formula  symmetry  case  functional  remark  result  measured
V2NAs  P6_3/mmc  -  HSE06 hybrid DFT  doubtful: it includes the strain energy of another functional's geometry  formation energy -0.8 eV/atom  -
ferroelectric LiTaO3  R3c  Nb substituting for Li, 1 in 8  r2SCAN+D3(BJ)  -  net spin moment of the cell 2 μB; largest spin moment on one atom 0.879 μB  -
indium gallium aluminum selenide (InGa2AlSe4)  P3m1  Zn at the Al position (next to 1 In and 3 Se), substitution level 1/6  rVV10  -  substitution energy 0.6 eV  -
indium aluminum arsenide (In2AlAs3)  P-3m1  -  MACE-MPA-0 (machine-learned potential)  without LO-TO splitting  highest zone-center phonon 192 cm-1  -
Cd4Zn4Te3S5  Cm  -  PET-MAD-S 1.6+D3(BJ) (machine-learned potential)  -  bulk modulus 57 GPa  -
barium zinc phosphide (BaZnP)  C2/m  -  r2SCAN+SOC  -  formation energy -0.9 eV/atom  -
BaZrO3  R-3c  (11-20) surface, 8.9 Å film  PET-OMAD-S (machine-learned potential)  -  surface energy 1.2 J/m2  -
B2 PtAl  Pm-3m  -  HSE06 hybrid DFT  -  calculated band gap 0.0 eV  PtAl (P213): band gap 0 eV (a metal, no gap)
lanthanum tin phosphide (La8Sn5P)  I-4  Sb at the Sn position (site 1 of 2), substitution level 1/10  r2SCAN+SOC  -  density of states within about 0.4 eV of the Fermi level 0.697 states/eV per atom  -
cesium silver niobium sulfide (Cs2AgNbS4)  Fddd  (010) slab, d_slab = 7.0 Å  HISS+SOC  -  calculated band gap 3.4 eV  -
Ga4PAs2Sb  P-42m  neutral O interstitial defect, 32-atom supercell  r2SCAN+D3(BJ)-ATM  -  calculated widest gap near the Fermi level 0.654 eV; calculated gap between filled and empty levels 0.654 eV  -
intermetallic BaAg2Al  P6_3/mmc  -  HSE06 hybrid DFT  -  calculated band gap 0.0 eV  -